Hf2 S2 Se1 Te1 (P3m1, trigonal), Y substituting for Hf (6-fold site), substituted fraction x = 1/8 | r2SCAN+D3(BJ) | a 3.763 Å | c lattice constant 12.34 Å | average distance from the impurity site to the 6 nearest atoms 2.741 Å | atomic volume change ΔΩ/Ω0 0.544 %
Au1 In1 Pd1 Sn1(11-20) surface (P3m1, trigonal), slab thickness = 8.4 Å | PBE | workfunction 4.30 eV
C4 Ta1 Ti6 V1 (Cm, monoclinic), Hf substituting for Ti (site 4 of 4), substituted fraction x = 1/12 | PBE | average DOS within approximately ±0.4 eV of the Fermi level 0.651 states/eV per atom
C1 Si1 (C2/m, monoclinic) | PBE+D3(BJ) | a 3.778 Å | cell parameter along the b axis 9.657 Å | c lattice constant 3.144 Å
Al3 B1 N1 P3 (Amm2, orthorhombic) | MACE-MPA-0 (machine-learned potential) | E_f -0.60 eV atom⁻¹
pyrite PdSe2(0 1 0) surface, slab thickness = 12.7 Å | r2SCAN | workfunction 5.04 eV; vs observed: PdSe2 (puckered pentagonal layered, Pbca): work function 4.88 eV (film, 20 layers, Kelvin probe force microscopy)
2H-AlN(10-10) surface, slab thickness = 16.2 Å | PBE+D3(BJ) (remark: doubtful: it includes the strain energy of another functional's geometry) | surface energy per unit area 2.60 J/m^2
ordered In0.5Ga0.5Se (R3m, rhombohedral), two-dimensional (2D) nanosheet, layer number N = 1 | PBE0@PBE | calculated Eg^dir 3.111 eV
Lu4 O1 S5 (C2, monoclinic) | PBEsol | volume per atom 21.1 Å^3/atom
Al1 Ga2 In1 N8 Sc4 (P2/m, monoclinic) | r2SCAN | hole effective mass mh* harmonically averaged over directions 0.332 m0
Cd5S2SeTe2 (Cm), P substituting for S (site 2 of 2), 1 in 6 | r2SCAN | ΔE_sub 1.96 eV
As1 Ga1 In1 P1(11-20) surface (P3m1, trigonal), slab thickness = 4.1 Å | HSE06@PBE | ionization energy 5.97 eV
B1 GeC | GFN1-xTB (tight binding) | average DOS within approximately ±0.4 eV of the Fermi level 0.405 states/eV per atom
Mo3 Te8 V1 (Pm, monoclinic), Br substituting for Te (site 4 of 8), substituted fraction x = 1/16 | r2SCAN+D3(BJ) | average DOS within approximately ±0.4 eV of the Fermi level 0.343 states/eV per atom
As1 Pt1 Sr1 (P6_3/mmc, hexagonal), neutral missing Pt atom, supercell size: 24 atoms | r2SCAN (remark: doubtful) | average DOS within approximately ±0.4 eV of the Fermi level 0.495 states/eV per atom
ordered Ta0.5Nb0.5Al3(0 1 0) surface (C2/m, monoclinic), slab thickness = 9.6 Å | LDA | workfunction 4.29 eV
Cd1 Mn1 Se2 (Cm, monoclinic), neutral H in an interstitial position, supercell size: 32 atoms | r2SCAN | largest host-atom relaxation distance 0.312 Å
face-centered cubic Rh(1 1 1) surface, slab thickness = 11.1 Å | PBEsol | average DOS within approximately ±0.2 eV of the Fermi level 1.635 states/eV per atom
ordered Ge0.25Si0.75O2 (P2/m, monoclinic) | PBEsol0 | calculated largest gap near EF 6.247 eV | calculated electronic gap between occupied and empty levels 6.247 eV
Ga1 In1 O6 Y2 (R3, rhombohedral) | PBEsol | E_f -2.66 eV atom⁻¹
ordered CdSe0.25S0.75 (P-43m, cubic) | PET-MAD-S 1.6 (machine-learned potential) | volume per atom 26.2 Å^3/atom
O2 Pb1 Sn1 (I-4m2, tetragonal) | HSE06 | calculated band gap 1.18 eV
Ag1 K2 S4 Ta1(0 1 0) surface (Fddd, orthorhombic), slab thickness = 13.5 Å | LAK | electron affinity χ 2.98 eV
Ba2 Ca1 O6 W1 (I4/m, tetragonal), neutral missing O atom (6-fold site), supercell size: 30 atoms | PBE (remark: doubtful) | calculated largest gap near EF 2.253 eV; vs observed: undoped Ba2 Ca1 O6 W1 (I4/m): optical gap 3.6 eV (at room temperature, from the onset of optical absorption)